compound, symmetry, case, method, remark, result, measured
tetragonal CoPd2Ni9, No. 123, -, DFT-r2SCAN, -, average DOS within approximately ±0.4 eV of the Fermi level 1.128 states/eV per atom; spin polarization near the Fermi level -75.00 %; largest local magnetic moment (spin contribution) 2.064 μB, -
Pd4AgAu2, C2, Imm2 order, DFT-r2SCAN, -, average DOS within approximately ±0.4 eV of the Fermi level 0.979 states/eV per atom; energy per atom referenced to the C2/c atomic arrangement 5.969 meV per atom, -
orthorhombic Ir2Pd2CoNi3Si4, No. 42, "+1.5% shear, axes [010] and [100]", DFT-HSE06, -, average DOS within approximately ±0.4 eV of the Fermi level 0.318 states/eV per atom; energy difference ΔE with respect to the unstrained lattice 0.934 meV per atom; stress in shear 1.650 GPa, -
tetragonal ordered Ba2.5Sr0.5LaIn4, No. 139, under biaxial strain of +1% in the (100) plane, vdW-DF, -, average DOS within approximately ±0.4 eV of the Fermi level 0.730 states/eV per atom, -
orthorhombic TiNbW2Al12, No. 47, "+1.5% [100] uniaxial strain, lateral dimensions fixed", DFT-r2SCAN, -, "average DOS within approximately ±0.4 eV of the Fermi level 0.315 states/eV per atom; energy difference ΔE with respect to the unstrained lattice 2.564 meV per atom; uniaxial stress (+ tensile, − compressive) 3.505 GPa", -
trigonal Ga5B3N7As, No. 156, -, TM, -, average DOS within approximately ±0.4 eV of the Fermi level 0.088 states/eV per atom, -
FeCo4Pt6Zn, Pmm2, -, HSEsol, -, average DOS within approximately ±0.4 eV of the Fermi level 0.327 states/eV per atom; spin polarization near the Fermi level -31.52 %; largest local magnetic moment (spin contribution) 3.593 μB, -
V3GaC2, P63/mmc, -, revTPSS, -, average DOS within approximately ±0.4 eV of the Fermi level 0.533 states/eV per atom, -
orthorhombic K2CoTe2, No. 72, non-spin-polarized, TM, "doubtful: the average over energy may be far from the value at the Fermi level itself, and can even change the other way", average DOS within approximately ±0.4 eV of the Fermi level 0.876 states/eV per atom, -
trigonal ordered ReTiS1.5Te2.5, No. 156, -, r2SCAN+rVV10, -, average DOS within approximately ±0.4 eV of the Fermi level 0.617 states/eV per atom, -
AgCu3Al8, C222, -, WC, doubtful, average DOS within approximately ±0.4 eV of the Fermi level 0.319 states/eV per atom, -
orthorhombic hafnium pentatelluride (HfTe5), No. 63, lattice fixed to that of CrTe5, rVV10, -, average DOS within approximately ±0.4 eV of the Fermi level 0.253 states/eV per atom; Hill-averaged shear modulus G_H 15.22 GPa; E_VRH 40.19 GPa; polycrystalline Poisson's ratio ν (Hill average) 0.320, -
Zr4Ta2SiC4, C2/m, at 8 GPa, r2SCAN+SOC, -, average DOS within approximately ±0.4 eV of the Fermi level 0.310 states/eV per atom, -
VZr2Pt2S10, P-3m1, -, r2SCAN+D3(BJ), -, average DOS within approximately ±0.4 eV of the Fermi level 0.224 states/eV per atom; spin polarization near the Fermi level 67.04 %; largest local magnetic moment (spin contribution) 1.349 μB, -
tetragonal HfAuMn, No. 107, lattice fixed to that of HfPdMn, TM, -, average DOS within approximately ±0.4 eV of the Fermi level 0.688 states/eV per atom; largest local magnetic moment (spin contribution) 3.130 μB, -
monoclinic Ba2FeCu3Ga10, No. 8, at 2.5 GPa, GAM, -, average DOS within approximately ±0.4 eV of the Fermi level 0.400 states/eV per atom, -
Nb6Cr5Ni, Immm, -3.6% uniaxial strain along [001], DFT-PBEsol, -, "average DOS within approximately ±0.4 eV of the Fermi level 0.937 states/eV per atom; energy difference ΔE with respect to the unstrained lattice 9.186 meV per atom; uniaxial stress (+ tensile, − compressive) -5.926 GPa", -
rhombohedral FeAu, No. 166, ferromagnetic, WC, -, average DOS within approximately ±0.4 eV of the Fermi level 0.910 states/eV per atom; spin polarization near the Fermi level -67.63 %; largest local magnetic moment (spin contribution) 2.830 μB, "FeAu (P4/mmm): ordered moment 2.5 μB (film, for Fe)"
hexagonal SrRh6Sn3As, No. 187, "+6.75% shear, axes [11-20] and [1-100]", optB86b-vdW, -, average DOS within approximately ±0.4 eV of the Fermi level 0.464 states/eV per atom, -
trigonal Mn3STe2, No. 156, -, MS1, -, average DOS within approximately ±0.4 eV of the Fermi level 0.373 states/eV per atom; spin polarization near the Fermi level -84.46 %; largest local magnetic moment (spin contribution) 4.511 μB, -
monoclinic ordered Hf0.8Zr0.2S1.6Te0.4, No. 12, -, rev-vdW-DF2, -, average DOS within approximately ±0.4 eV of the Fermi level 0.198 states/eV per atom, -
trigonal Ge5Si10C, No. 156, under biaxial strain of +1% in the (0001) plane, DFT-PBEsol, -, average DOS within approximately ±0.4 eV of the Fermi level 0.086 states/eV per atom; energy difference ΔE with respect to the unstrained lattice 2.421 meV per atom; mean biaxial stress (tension positive) 2.024 GPa, -
orthorhombic CaVSe3, No. 62, -, OFR2, -, average DOS within approximately ±0.4 eV of the Fermi level 0.531 states/eV per atom; spin polarization near the Fermi level 81.50 %; largest local magnetic moment (spin contribution) 1.453 μB, -
Nb8AlCr3Mo4, Pm-3m, -, DFT (LDA), -, average DOS within approximately ±0.4 eV of the Fermi level 0.940 states/eV per atom, -